{"compound": "Ba1 Nb2 O6 Pb1", "space_group": "Fm-3m", "system": "under 7.5 GPa pressure", "method": "PET-OMat-S (machine-learned potential)", "minimum optical phonon frequency ω_min at the Γ point (imaginary modes negative) [1/cm]": 39.44}
{"compound": "Sr4AlGa3O10", "space_group": "Fmm2", "system": "on the lattice of Ca4AlGa3O10", "method": "DD-RSH-CAM", "computed minimum direct band gap [eV]": 6.183}
{"compound": "ordered Mg0.25Cd0.5Zn0.25Se", "space_group": "P-42m", "method": "HSE06", "computed minimum direct band gap [eV]": 2.105, "directional harmonic mean hole mass ⟨1/mh*⟩⁻¹ [m0]": 0.350}
{"compound": "scheelite-type BaMoO4", "space_group": "I4_1/a", "method": "HSE06", "cell volume per atom [Å³ per atom]": 16.8, "experiment": "volume 16.67 Å³/atom (298 K, diffraction)"}
{"compound": "C2 F2 In1 O6 Rb5", "space_group": "Pm", "method": "HISS+SOC", "computed bandgap energy [eV]": 4.69}
{"compound": "Cu1 Sn3 Sr1", "space_group": "I4mm", "method": "OFR2", "density of states within about 0.2 eV of the Fermi energy [states/eV per atom]": 0.277}
{"compound": "Ag1 S1 Se1 Y1", "space_group": "R-3m", "method": "PBEsol", "bulk modulus B [GPa]": 71}
{"compound": "Al1 In2 Mg1 Sr2", "space_group": "P1", "method": "PET-OMat-S (machine-learned potential)", "cell volume per atom [Å³ per atom]": 29.4}